Computed values

PBEsol run on CaPbC4N4S4 in C2 finished: θD from elastic constants = 283.4 K
r²SCAN run on GeSi5 in Imm2, under 6 GPa pressure finished: a = 3.800 Å, b lattice parameter = 11.39 Å, c-axis length = 5.369 Å, volumetric mass density = 3.045 g/cc, average distance from each atom to its closest neighbor = 2.316 Å, shortest Ge–neighbor distance in the first coordination shell = 2.346 Å
PBEsol run on Al5NAsP2Sb in Cm finished: enthalpy of formation = -0.45 eV atom⁻¹
PBEsol run on Hg2Cd4SeTe5 in P3m1 (remark: without LO-TO splitting) finished: highest optical phonon frequency at Γ = 181 cm^-1
WC run on Ta3W2Mo in P2/m finished: theoretical Eg = 0.00 eV
r²SCAN run on CaAgGa2Ge in I4mm finished: enthalpy of formation = -0.37 eV atom⁻¹
AM05 run on half-Heusler LiZnAs in F-43m (remark: without LO-TO splitting) finished: highest optical phonon frequency at Γ = 350 cm^-1
HSE06 run on Mg4ZnCdO6 in C2/m finished: enthalpy of formation = -2.23 eV atom⁻¹
PBEsol run on cubic perovskite BaNbO3 finished: volume per atom = 13.5 Å³ per atom; vs experimental value: volume 13.18 Å³/atom (diffraction)
r²SCAN run on ZrTaNb in I4mm, on the lattice of TiTaNb finished: in-plane ρλ product = 5.327 10⁻¹⁶ Ω m², bulk resistivity × MFP, c direction = 7.523 10⁻¹⁶ Ω m²
r²SCAN run on MgSc2SnO6 in R3, at 12 GPa finished: a = 5.207 Å, c-axis length = 13.80 Å, volumetric mass density = 5.057 g/cc, average distance from each atom to its closest neighbor = 2.007 Å, shortest O–neighbor distance in the first coordination shell = 2.003 Å, maximum first-shell bond length around oxygen = 2.182 Å
CAM-B3LYP run on PbAt2 in P63mc, +1.2% uniaxial strain along [11-20] finished: theoretical minimum vertical band gap = 4.534 eV
LDA run on TaNb in Fd-3m finished: bulk modulus = 208 GPa
PBEsol run on SrCa4Bi2O2 in Pmm2 finished: direction-averaged hole mass mh (harmonic mean) = 0.168 m0, shear modulus (VRH average) = 31.76 GPa, Young's modulus (Voigt–Reuss–Hill average) = 79.25 GPa, highest zone-center phonon frequency of the computed cell = 420.6 cm^-1, E_mix (ref. Sr5Bi2O2 and Ca5Bi2O2, both P4/mmm) = 9.493 meV/atom, polycrystalline Poisson's ratio ν (Hill average) = 0.248
r²SCAN run on W2PtRu in Amm2 finished: volume per atom = 15.0 Å³ per atom
BEEF-vdW run on Ca3In2Al in Cmmm, lattice parameters set to Ca3In2Sn values finished: near-Fermi-level density of states (DOS, window half-width ≈ 0.2 eV) = 0.486 states/eV per atom
HSE06 run on CaZn2Al2 in P4/nmm finished: enthalpy of formation = -0.25 eV atom⁻¹
PBEsol run on Sc2NiAl in P4/mmm finished: bulk modulus = 95 GPa
r²SCAN run on SrCaZnGa in F-43m, lattice parameters set to SrCaMgGa values finished: λep = 0.662, electronic mean free path ℓ at 300 K = 4.548 nm
MACE-MPA-0 (machine-learned potential) run on PtSi2 in Pnnm finished: volume per atom = 16.4 Å³ per atom
r²SCAN run on HfTiPd2W2 in Imm2, ε = +2.25% along [010], all other strain components zero (remark: without LO-TO splitting) finished: highest optical phonon frequency at Γ = 272 cm^-1
PBEsol run on Pt2NiPdSi2 in P-4m2 finished: near-Fermi-level density of states (DOS, window half-width ≈ 0.4 eV) = 0.192 states/eV per atom, highest zone-center phonon frequency of the computed cell = 462.6 cm^-1, E_mix (ref. PtNiSi and PtPdSi, both P4/nmm) = 16.82 meV/atom
PET-OMat-S (machine-learned potential) run on InGa4AsSb4 in R3m finished: enthalpy of formation = -0.14 eV atom⁻¹
PBEsol run on BaHfIrAl in F-43m finished: volume per atom = 20.1 Å³ per atom
optB88-vdW run on Ta2Tl in I4/mmm finished: theoretical Eg = 0.00 eV
vdW-DF3-opt1 run on CsCu2BiCl6 in R-3, -3% strain applied along the [0001] axis finished: theoretical Eg = 2.01 eV
HSE06 run on ZnCN2 in R-3m finished: theoretical Eg = 3.37 eV; vs experimental value: ZnCN2 (I-42d): band gap 4.32 eV (indirect gap)
LDA run on GeS2 in Pna21 finished: volume per atom = 21.8 Å³ per atom; vs experimental value: GeS2 (I-42d): volume 22.88 Å³/atom (diffraction)
r2SCAN+rVV10 run on L12 Fe3Ga in Pm-3m, strained +3% in shear between [001] and [110] finished: near-Fermi-level density of states (DOS, window half-width ≈ 0.2 eV) = 0.397 states/eV per atom, average Fermi velocity = 3.521 10⁵ m/s, degree of spin polarisation around EF = -45.38 %, largest on-site spin moment = 2.545 μB, strain energy Es = 4.561 meV/atom, stress in shear = 4.084 GPa; vs experimental value: unstrained Fe3Ga (Fm-3m): ordered moment 2.5 μB (for Fe)
MS-PBEl run on Ni2GaAl in Fm-3m finished: enthalpy of formation = -0.56 eV atom⁻¹
r2SCAN+D3(BJ) run on LaSbS2F2 in Pmn21 finished: theoretical Eg = 2.14 eV
r²SCAN run on Cs2AgAs in Cmcm, under biaxial strain of +1.5% in the (001) plane finished: lowest optical phonon frequency at Γ (imaginary shown as negative) = 36.15 cm^-1, average high-frequency dielectric constant = 6.163, n_avg (long-wavelength limit, mean over directions) = 2.482